First-principles data

## Cu2ZnSiTe3S [Pc]
PBEsol results
formation energy: -0.22 eV per atom

## Sr2TeSeV4O16 [C2/m], ε = +1.5% along [100], all other strain components zero
r2SCAN results
average nearest-neighbor distance: 1.806 Å
shortest bond length from O to its first coordination sphere: 1.647 Å
largest O–ligand distance in the first coordination shell: 1.765 Å

## Mg2Nb3O8 [C2/m]
PBEsol results
remark: doubtful: a missing or small moment may come from starting with too little spin, or none
mean density of states in a window of roughly ±0.4 eV centred on E_F: 0.285 states/eV per atom

## Zr3TiC2Pb2 [P3m1]
HSE06 results
mean density of states in a window of roughly ±0.2 eV centred on E_F: 0.370 states/eV per atom
polycrystalline shear modulus in the Voigt-Reuss-Hill approximation: 84.94 GPa
aggregate Young's modulus Y (VRH): 210.2 GPa
single-crystal elastic constant C11: 251.7 GPa
single-crystal elastic constant C12: 81.30 GPa
single-crystal elastic constant C13: 71.59 GPa

## K2Ti4O9 [C2/m], under 8 GPa pressure
DD-r²SCANH results
calculated band gap: 5.93 eV
expt.: K2Ti4O9 (C2/m) at ambient pressure: band gap 3.54 eV (optical absorption edge)

## BaPtSi3 [I4mm], -1.5% biaxial strain in the (001) plane
revTPSS results
mean density of states in a window of roughly ±0.2 eV centred on E_F: 0.314 states/eV per atom
E_strain: 5.214 meV/atom
average in-plane stress (tensile positive): -3.025 GPa

## PbHg2SeTe2 [P3m1], on the lattice of PbCd2SeTe2
HSE06 results
calculated minimum direct band gap: 0.690 eV

## Cs2KRhCl6 [Fm-3m]
PET-OMat-S (machine-learned potential) results
K_0: 19 GPa

## Ti2Ag5 [I4/mmm]
BEEF-vdW results
remark: doubtful: it includes the strain energy of another functional's geometry
formation energy: 0.00 eV per atom

## Fe2P-type Pt2Ge [P-62m]
MACE-MPA-0 (machine-learned potential) results
single-crystal elastic constant C44: 41.77 GPa
isotropic Poisson ratio (VRH): 0.431
polycrystalline longitudinal sound velocity: 3.762 km/s
isotropic aggregate V_S: 1.306 km/s
Debye temperature from elastic constants: 176.5 K

## Zn3S2Se [P-4m2]
HSE06 results
volume: 20.7 A^3/atom

## SnSb3 [R-3m]
LDA results
mean density of states in a window of roughly ±0.2 eV centred on E_F: 0.312 states/eV per atom